Crystal, Symmetry, System, Method, Remark, Result, measured
VNi2Si2, I4/mmm, -, HISS, -, magnetization M 0.34 Bohr magnetons per atom, -
In2IClBr4, P1, -, r²SCAN+D3(BJ), -, hole conductivity effective mass (directional harmonic mean) 1.328 mₑ; highest zone-center phonon frequency of the computed cell 243.2 1/cm; excess enthalpy over a mechanical mixture of Cm InClBr2 and Cm InIBr2 0.757 meV/atom, -
FePt, Pmma, -, DFT (PBEsol), -, density of electronic states g(E) within roughly 0.4 eV on either side of the Fermi level 0.832 states/eV per atom; maximum local spin moment 2.776 μB, "FePt (CuAuI type, P4/mmm): ordered moment = 2.8 μB (for Fe, 300 K, atomically ordered)"
La2ZnTiO6, R-3, -, r2SCAN meta-GGA, -, lowest optical phonon frequency at Γ (imaginary shown as negative) -30.45 1/cm; direction-averaged optical dielectric constant 5.177; long-wavelength index of refraction (isotropic average) 2.275; optical anisotropy Δn (ne − no) -0.076, -
MnCr2Te4, P-1, -, DFT (PBEsol), -, ΔHf -0.11 eV per atom, -
Hf2ZrN2, C2/m, -, vdW-DF2, -, cell volume per atom 14.9 Å^3/atom, -
RbCdYBr5Cl, P1, -1% uniaxial strain along [001], DFT (PBEsol), -, ε(0) 7.4, -
Ca3SnF2, Cmcm, +0.8% biaxial strain in the (001) plane, r2SCAN meta-GGA, -, lowest optical phonon frequency at Γ (imaginary shown as negative) 53.86 1/cm; direction-averaged optical dielectric constant 9.129; long-wavelength index of refraction (isotropic average) 3.021, -
In2GaAlAsP3, Cm, -, HSE06 hybrid DFT, -, highest zone-center phonon frequency of the computed cell 410.1 1/cm; excess enthalpy over a mechanical mixture of Cm In2GaAlAs4 and Cm In2GaAlP4 1.405 meV/atom, -
MgYNO, Pmc21, -, DFT (PBEsol), doubtful, hole conductivity effective mass (directional harmonic mean) 0.506 mₑ, -
ZrS3, P21/m, "+3% uniaxial strain along [010], other dimensions held", PET-OMat-S+D3(BJ) (machine-learned potential), without LO-TO splitting, highest-frequency Γ mode without LO–TO splitting 518 1/cm, "unstrained ZrS3 (ZrSe3 type, P21/m): highest zone-centre phonon = 530 cm⁻¹ (Ag mode, S-S pair stretch, Raman)"
Zn3As2O8, P-1, -, MACE-MPA-0 (machine-learned potential), -, cell volume per atom 12.9 Å^3/atom, Zn3As2O8 (P21/c): volume = 11.87 Å³/atom (diffraction)
Ca2HfZrSb4, P2/m, -, HSEsol, without LO-TO splitting, highest-frequency Γ mode without LO–TO splitting 208 1/cm, -
Ca4ZnO5, I4, +3.6% shear strain between [001] and [110], DFT (PBEsol), -, computed VBM–CBM gap 3.23 eV, -
ScInZr2N4, Cmmm, -, r2SCAN meta-GGA, -, cell volume per atom 12.1 Å^3/atom, -
CaPt5Bi6, R32, -, DFT (PBEsol), -, density 13.22 g/cm³; average nearest-neighbor distance 2.775 Å; cell length a 6.509 Å; unit-cell parameter c 23.31 Å; avg. distance from Ca to its 6 NNs 3.203 Å; avg. distance from Pt to its 6 NNs 2.872 Å, -
Zr4Se7S, Cm, -, rVV10, -, computed minimum direct band gap 0.454 eV, -
TiV6Ga, Amm2, -, DFT (PBEsol), -, ΔHf -0.10 eV per atom, -
NbF4, I4/mmm, -, DFT-LDA, -, density of electronic states g(E) within roughly 0.4 eV on either side of the Fermi level 0.579 states/eV per atom, -
BaSrMg4, F-43m, -, DFT (PBEsol), -, density of electronic states g(E) within roughly 0.2 eV on either side of the Fermi level 0.899 states/eV per atom; isotropically averaged Drude plasma energy 3.748 eV; ρ0λ averaged over transport directions 15.48 10⁻¹⁶ Ω m², -
YP5, P21/m, "+1.6% uniaxial strain along [010], other dimensions held", MACE-MPA-0 (machine-learned potential), -, lowest optical phonon frequency at Γ (imaginary shown as negative) 88.66 1/cm, -
InGaAlBSb4, I-4, -, rev-vdW-DF2, doubtful: the gap is so narrow that the bands may be inverted, electron effective mass 0.02 mₑ, -
LaGdCo6B4, P6/mmm, -, PBEsol+SOC, -, computed VBM–CBM gap 0.00 eV, -
Mg2ZnO3, P4/nmm, -, DFT (PBEsol), -, "lowest optical phonon frequency at Γ (imaginary shown as negative) 112.2 1/cm; Tr(κL)/3 at 300 K 13.64 W/mK; lattice contribution to the thermal conductivity normal to the c axis at 300 K 15.74 W/mK; κph ∥ c at 300 K 9.452 W/mK; isotopically pure lattice thermal conductivity κ_pure at 300 K, averaged over x, y and z 14.01 W/mK", -
MgHg2ZnTe4, P-4m2, -, r2SCAN meta-GGA, -, cell volume per atom 33.2 Å^3/atom, -
NaAcSbH, P-6m2, +1% uniaxial strain along [0001], HSE06 hybrid DFT, -, computed minimum direct band gap 1.334 eV; E_strained − E_unstrained 0.595 meV/atom; uniaxial stress σ (positive in tension) 0.816 GPa, -
Ca2AsH, P-3m1, -, DFT-LDA, -, ΔHf -0.72 eV per atom, -
AlVO4, Cmcm, -, PBEsol+U, -, electron effective mass 2.20 mₑ, -
Ba2Ag, I4/mmm, -, rev-vdW-DF2, without LO-TO splitting, highest-frequency Γ mode without LO–TO splitting 91 1/cm, -
Si3GeC6, Cm, -1.5% biaxial strain in the (100) plane, DFT (PBEsol), -, computed minimum direct band gap 0.951 eV, -
BaNiO3, P63mc, +1.6% uniaxial strain along [1-100], DFT (PBEsol), without LO-TO splitting, highest-frequency Γ mode without LO–TO splitting 639 1/cm, -
Ca2ScAgO4, P4/mmm, -, r2SCAN meta-GGA, -, electron effective mass 1.05 mₑ, -